orthorhombic La2CuO4: calculated and measured properties

### Density
| source | value | notes |
|---|---|---|
| r2SCAN+U | 7.03 g/cm³ | calculated |
| DFT (PBE) | 6.867 g/cm³ | calculated |
| r2SCAN+rVV10 | 7.15 g/cm³ | calculated |
| r2SCAN meta-GGA | 7.059 g/cm³ | calculated |
| DFT (PBEsol) | 7.204 g/cm³ | calculated |
| r2SCAN+U+rVV10 | 7.12 g/cm³ | calculated |
| expt. | 7.03 g/cm³ | single crystal, annealed in N2 |

### Longitudinal speed of sound
| source | value | notes |
|---|---|---|
| r2SCAN meta-GGA | 5.6 km/s | calculated |
| expt. | 5.04 km/s | dense ceramic |
| expt. | 5.05 km/s | orthorhombic, single crystal, average derived from single-crystal elastic constants, resonant ultrasound |

### Highest zone-center phonon (calculated without LO-TO splitting)
| source | value | notes |
|---|---|---|
| DFT (PBEsol) | 661.9 cm⁻¹ | calculated |
| MACE-MPA-0 (machine-learned potential) | 592.6 cm⁻¹ | calculated |
| PBEsol+U | 667 cm⁻¹ | calculated |
| r2SCAN meta-GGA | 658.9 cm⁻¹ | calculated |
| expt. | 684 cm⁻¹ | 10 K, infrared reflectance with Kramers-Kronig analysis |

### Electronic dielectric constant
| source | value | notes |
|---|---|---|
| PBEsol+U | 6.18 | calculated |
| HSE06 hybrid DFT | 4.76 | calculated |
| r2SCAN shifted to the HSE06 gap | 4.76 | calculated |
| r2SCAN+U with independent particles and r2SCAN+U's gap | 5.44 | calculated |
| expt. | 5 | - |
| expt. | 6 | optical reflectance |

### Transverse speed of sound
| source | value | notes |
|---|---|---|
| r2SCAN meta-GGA | 3.03 km/s | calculated |
| expt. | 3.25 km/s | orthorhombic, single crystal, average derived from single-crystal elastic constants, resonant ultrasound |
| expt. | 2.84 km/s | ceramic |

### Young's modulus
| source | value | notes |
|---|---|---|
| r2SCAN meta-GGA | 168 GPa | calculated |
| r2SCAN+rVV10 | 174 GPa | calculated |
| r2SCAN+U | 169 GPa | calculated |
| r2SCAN+U+rVV10 | 177 GPa | calculated |
| expt. | 152 GPa | ceramic, corrected to zero porosity |
| expt. | 161.1 GPa | ceramic, corrected to zero porosity |

### Debye temperature
| source | value | notes |
|---|---|---|
| r2SCAN meta-GGA | 421 K | calculated |
| expt. | 460 K | calorimetric, nominal oxygen content, low-temperature specific heat |
| expt. | 385 K | calorimetric, quoted from Junod's 1989 specific-heat review |

### Néel temperature
| source | value | notes |
|---|---|---|
| r2SCAN meta-GGA | 247 K | calculated |
| r2SCAN linear response, Monte Carlo | 239 K | calculated |
| expt. | 320 K | approximate |
| expt. | 325 K | neutron scattering |

### Volume
| source | value | notes |
|---|---|---|
| DFT (PBEsol) | 13.35 Å³/atom | calculated |
| SevenNet-l3i5 (machine-learned potential) | 13.96 Å³/atom | calculated |
| PET-MAD-S 1.6 (machine-learned potential) | 13.51 Å³/atom | calculated |
| DFT (PBE) | 14 Å³/atom | calculated |
| r2SCAN meta-GGA | 13.62 Å³/atom | calculated |
| HSE06 hybrid DFT | 13.61 Å³/atom | calculated |
| r2SCAN+rVV10 | 13.43 Å³/atom | calculated |
| r2SCAN+U+rVV10 | 13.51 Å³/atom | calculated |
| r2SCAN+U | 13.69 Å³/atom | calculated |
| MACE-MPA-0 (machine-learned potential) | 13.97 Å³/atom | calculated |
| PET-OMat-S (machine-learned potential) | 13.94 Å³/atom | calculated |
| SevenNet-0 (machine-learned potential) | 13.99 Å³/atom | calculated |
| expt. | 13.63 Å³/atom | diffraction |
| expt. | 13.58 Å³/atom | diffraction |

### Bulk modulus
| source | value | notes |
|---|---|---|
| r2SCAN+rVV10 | 141 GPa | calculated |
| r2SCAN meta-GGA | 135 GPa | calculated |
| r2SCAN+U+rVV10 | 141 GPa | calculated |
| r2SCAN+U | 134 GPa | calculated |
| expt. | 112.5 GPa | orthorhombic, single crystal, 297 K, from single-crystal elastic constants, resonant ultrasound |
| expt. | 113 GPa | single crystal, 297 K, from the measured stiffnesses, resonant ultrasound |